At the r²SCANh level, erbium palladium antimonide (ErPdSb) (F-43m, #216) (remark: 4f levels left out) shows a calculated band gap of 0.59 eV. Measurements on ErPdSb (F-43m) find a band gap of 0.28 eV (polycrystal, Arrhenius slope of high-temperature resistivity). At the r²SCANh level, Ag7PbP3S12 (P21/c, #14) shows a cell volume per atom of 22.0 Å3/atom. Experiment gives it a volume of 21.37 Å³/atom (293 K, diffraction). According to BLYP, LiSrAlF6 (LiSAF) has a lattice parameter a of 5.189 Å and a c-axis lattice parameter of 10.423 Å. Measurements on LiSrAlF6 (P-31c) find a = 5.084, c = 10.21 Å (LiCaAlF6 type). At the vdW-DF2 level, barium manganese arsenide (BaMn2As2) (I4/mmm, #139) shows a lattice parameter a of 4.208 Å and a c-axis lattice parameter of 13.882 Å. Experimentally, it has a = 4.163, c = 13.448 Å (ThCr2Si2-type tetragonal, powder X-ray diffraction). At the r2SCAN level, intermetallic NdIr2 (Fd-3m, #227) shows a formation energy from the elements of -0.78 eV atom⁻¹. In the lab, NdIr2 (Fd-3m) shows a formation enthalpy of -203 kJ/mol, or -0.701 eV per atom (give or take 0.016, by direct synthesis calorimetry). At the r²SCAN+D4 level, gadolinium rhodium silicide (GdRh2Si2) (I4/mmm, #139) shows a formation energy from the elements of -1.18 eV atom⁻¹. According to revPBE+D3, Nb3Se5Cl7 (P21/m) has a calculated band gap of 0.82 eV. When it is measured, the band gap is 1.49 eV (monoclinic, 300 K). According to optB88-vdW, 2MC-Sb5O7I has a lattice parameter a of 6.858 Å, a lattice parameter b of 12.713 Å, a c-axis lattice parameter of 13.588 Å and a ∠(a, c) of 121.27 °. At the PBE+D3 level, alpha-Na2B4O7 shows a cell volume per atom of 11.3 Å3/atom. In the lab, it shows a volume of 11.34 Å³/atom (298 K, diffraction). According to B3LYP, farringtonite (Mg3(PO4)2) has a calculated band gap of 7.30 eV. At the r2SCAN level, monoclinic Cu2GeS3 shows a formation energy from the elements of -0.41 eV atom⁻¹. As measured, it has a formation enthalpy of -213.7 kJ/mol (298 K, EMF). According to LAK, KDP-type NH6AsO4 has a lattice parameter a of 7.623 Å and a c-axis lattice parameter of 7.614 Å. In experiments on it, a = 7.72, c = 7.76 Å (H2_2 (KH2PO4 type)).